DFT results

Crystal  Space group  observed  Functional  Net moment [μB per atom]
Zn8Cu16BiSi7Te31I  Cm  -  HSEsol  0.00
Na7Y2P7O24  P2/c  -  r²SCAN  0.00
NiTeSe  P3m1  -  r2SCAN+rVV10  0.00
ZrP2  Pnma  -  r²SCAN  0.00
In3Te2Se2  C2/m  -  r2SCAN+rVV10  0.00
Cd6GeTe8  Imm2  -  r2SCAN+rVV10  0.00
ThTeS  P4/nmm  -  r²SCAN  0.00
CuBiO3  R3c  -  r2SCAN+U  0.00
Hf2ThO6  C2/m  -  r²SCAN  0.00
Fe2MnGe  Cmcm  Fe2MnGe (alloy, P63/mmc): saturation moment per atom = 1.375 μB (saturation magnetization)  r²SCAN  2.08
Zn4GeTe5  P3m1  -  r2SCAN+rVV10  0.00
GeAsS3F  C2/m  -  HSE06+D3  0.00
Mn5Fe5Ga2  C2/m  -  r²SCAN  1.86
ScCsO2  Pna21  -  r²SCAN  0.00
PdRaSi  P21/c  -  r²SCAN  0.00
Li3PaS4  P2/c  -  r²SCAN  0.00